DFT results

InAlO3 (indium aluminum oxide) (space group #194) by r²SCAN → volume 10.9 Å^3/atom
Sr3Ir8Ge7Si (space group Amm2), (001) surface by BEEF-vdW, on RPBE's structures → H adsorption energy (BEEF-vdW) 0.32 eV, BEEF-vdW-computed energy of adsorption for CO -0.08 eV, difference in adsorption energies (H minus CO) at the BEEF-vdW level 0.40 eV
TaGa2SbO8 (space group #7), carriers: electrons by HSE06 with spin-orbit coupling where it matters, at 300 K → HSE06 electron DOS mass 0.43 mₑ
FeO5Cl (space group #15) by r2SCAN+U+rVV10 → crystal density 3.16 g/cm³, energy above the lowest-energy combination of other phases 162 meV/atom
Sr2Ti6O13 (space group C2/m) by r2SCAN+U+rVV10 → crystal density 4.32 g/cm³, energy above the lowest-energy combination of other phases 25 meV/atom
Cu2BaGeSe2S2 (space group #40) by r²SCAN (remark: another defect is cheaper) → minimum site-exchange energy of two unlike atoms 2.20 eV
fcc iridium (space group #225) by r²SCAN → volume 14.2 Å^3/atom [experimental value: volume = 14.15 Å³/atom (diffraction)]
α-silver orthovanadate by r2SCAN+rVV10 → energy of the next band above the CBM at the same k-point, relative to the CBM 1.07 eV, smallest separation ΔE_min to the next band for near-edge hole states 0.40 eV, effective hole mass mh* along the direction of smallest mass 0.70 mₑ, hole effective mass in the heaviest direction 2.83 mₑ, magnitude of the exchange splitting of the valence band edge 0.00 eV, separation ΔE between the top valence band and the next lower band at the hole band edge 0.71 eV
manganese(II) arsenate (space group #212) by HSE → largest local moment 4.19 Bohr magnetons, volume magnetization μ0M 0.00 T, min(E_non-FM) − EFM -29 meV per magnetic atom
cesium metatitanate (space group #63) by HSE → volume 23.6 Å^3/atom
niobium sesquioxide (space group #148) by HSE → calculated band gap 0.49 eV
Ta2O5 (space group C2/m) by HSE → calculated band gap 3.93 eV [experimental value: Ta2O5 (phase not stated): band gap = 4.2 eV (300 K)]
ScSbO4 (space group #13) by r2SCAN+rVV10 → incompressibility 201 GPa
NbS2I2 (space group #12), (001) facet by r2SCAN+D4 → ionisation energy 5.72 eV
W2Tl6TeO18 (space group #143) by r2SCAN+rVV10 → formation enthalpy -1.33 eV per atom
NaSn8Ge22MoTe32 (space group #8) by r2SCAN+rVV10 → largest local moment 2.26 Bohr magnetons, volume magnetization μ0M 0.02 T, Fermi-level spin polarization magnitude 75 %, min(E_non-FM) − EFM 5 meV per magnetic atom
ordered Ba0.5Ca0.5Al2Si2O8 (space group #147) by HSE → calculated band gap 6.63 eV
Na2NiSnO4 (sodium nickel tin oxide) (space group #13) by r2SCAN+U → largest local moment 1.70 Bohr magnetons, volume magnetization μ0M 0.00 T, min(E_non-FM) − EFM -2 meV per magnetic atom
K28H26O (space group #8) by r2SCAN+rVV10 → crystal density 1.51 g/cm³, energy above the lowest-energy combination of other phases 14 meV/atom, E_coh 1.97 eV per atom
CdBeTe2 (space group Pna21), neutral Cd vacancy by r2SCAN+rVV10 → change in total cell magnetization due to one vacancy 0.64 Bohr magnetons
beta-silver(I) molybdate by r²SCAN → formation enthalpy -1.32 eV per atom [experimental value: formation enthalpy = -840.6 kJ/mol (298.15 K)]
MgNb2O6 (space group P-31m) by HSE → volume 11.6 Å^3/atom [experimental value: MgNb2O6 (Pbcn): volume = 11.31 Å³/atom (diffraction)]
Sr7KAs3Te3 (space group #146) by r2SCAN+rVV10 → magnetic moment per atom 0.00 μB per atom
Rh3PbSn2 (space group P6/mmm), no spin by r²SCAN → formation enthalpy -0.40 eV per atom